Computed values

Task: estimate the DFT-PBEsol result for PtTe (space group Cmcm).
Answer: volume 21.7 Å³/atom
As measured, PtTe (P63/mmc) has a volume of 19.93 Å³/atom (diffraction).

Q: What does TM give for TiPtSi (space group F-43m) (at 12 GPa)?
A: The volume is 15.7 Å³/atom.

Q: What does DFT-HSE06 give for cubic LaYRu4 (space group F-43m, no. 216) (remark: doubtful: it includes the strain energy of another functional's geometry)?
A: The energy of formation is -0.17 eV/atom.

Task: estimate the DFT-PBEsol result for trigonal Al4P2AsSb (space group P3m1, no. 156).
Answer: volume 23.0 Å³/atom

Task: estimate the PET-OMAD-S (machine-learned potential) result for orthorhombic Zr2VB4 (space group Immm, no. 71) (+2.4% isotropic strain within the (001) plane).
Answer: energy relative to the unstrained cell 15.42 meV/atom and mean in-plane stress, positive in tension 9.445 GPa

Q: What does DFT-PBEsol give for trigonal MgZn5S3Se3 (space group P3m1, no. 156) (+1.2% isotropic strain within the (0001) plane) (remark: without LO-TO splitting)?
A: The top optical phonon is 352 cm-1.

Task: estimate the DFT-r2SCAN result for cubic ordered Mg1.75Zn0.25Sn (space group P-43m, no. 215) (cell parameters taken from Mg7ZnGe4).
Answer: mean distance to the nearest neighbour 2.722 Å and mean distance from the Sn site to its 8 nearest neighbours 2.734 Å

Q: What does DFT-HSE06 give for tetragonal HfTa2CN2 (space group I4mm, no. 107)?
A: The volume is 11.1 Å³/atom.

Task: estimate the r²SCAN+D3(BJ) result for monoclinic Nb4C2SeSTe2 (space group Cm, no. 8) (remark: without LO-TO splitting).
Answer: top optical phonon 596 cm-1

Task: estimate the DFT-r2SCAN result for tetragonal LaAlGe (space group I41md, no. 109).
Answer: density of states within about 0.2 eV of the Fermi level 0.190 states/eV per atom

Q: What does GLLB-SC give for orthorhombic HfO2 (space group Pbcn, no. 60) (cell parameters taken from TiO2)?
A: The calculated band gap is 7.63 eV.
When unstrained HfO2 (monoclinic, P21/c) is measured, the band gap is 6.0 eV (approximate).

Task: estimate the r²SCAN+rVV10 result for monoclinic VPb2Br6 (space group C2/m, no. 12) (cell parameters taken from VPb2I6).
Answer: lowest optical phonon at the zone centre (negative if imaginary) 16.35 cm⁻¹

Task: estimate the PBEsol on HSE06 bands + SOC result for tetragonal BeCdSe2 (space group P-4m2, no. 115).
Answer: electron mobility at 300 K (mean over directions) 482.0 cm²/(V s), electron mobility at 300 K (in the basal plane) 483.6 cm²/(V s), electron mobility at 300 K (along c) 478.9 cm²/(V s), electron mobility at 300 K (in the strained plane, on average) 483.6 cm²/(V s), electron mobility at 300 K (normal to the strained plane) 478.9 cm²/(V s) and hole mobility at 300 K (mean over directions) 107.5 cm²/(V s)

Q: What does HSEsol+SOC give for tetragonal BaAuInGe2 (space group I4mm, no. 107) (cell parameters taken from BaAuAlGe2)?
A: The density of states within about 0.2 eV of the Fermi level is 0.256 states/eV per atom.

Task: estimate the WC result for trigonal BGa2As2Sb (space group P3m1, no. 156).
Answer: calculated smallest direct gap 0.666 eV

Task: estimate the vdW-DF2 result for cubic ordered Cd0.75Zn0.25O (space group P-43m, no. 215).
Answer: volume 16.6 Å³/atom

Task: estimate the DFT (LDA) result for tetragonal RbCsAu4P2 (space group I-4m2, no. 119) (remark: doubtful).
Answer: mean electron mass 0.10 m_e

Q: What does HISS give for cubic NiAlSb (space group F-43m, no. 216)?
A: The volume is 16.8 Å³/atom.

Task: estimate the DFT-HSE06 result for monoclinic Mg2Si2P3As (space group C2, no. 5).
Answer: mean electron mass 0.34 m_e

Task: estimate the DFT-r2SCAN result for orthorhombic Zr3PbO8 (space group C222, no. 21).
Answer: mean electron mass 1.89 m_e

Task: estimate the DFT-PBEsol result for cubic Cs2PdCl6 (space group Fm-3m, no. 225).
Answer: Poisson's ratio (Hill average) 0.262, longitudinal speed of sound in a polycrystal 2.366 km/s, transverse speed of sound in a polycrystal 1.345 km/s and elastic Debye temperature 144.5 K

Task: estimate the DFT-PBEsol result for triclinic MgZn2In2Se6 (space group P1, no. 1) (+1% isotropic strain within the (100) plane) (remark: without LO-TO splitting).
Answer: top optical phonon 308 cm-1

Q: What does DFT-PBEsol give for hexagonal YZrB4 (space group P6/mmm, no. 191) (remark: without LO-TO splitting)?
A: The top optical phonon is 748 cm-1.

Q: What does DFT-HSE06 give for tetragonal CaNiPdSi2 (space group I-4m2, no. 119)?
A: The bulk modulus is 112 GPa.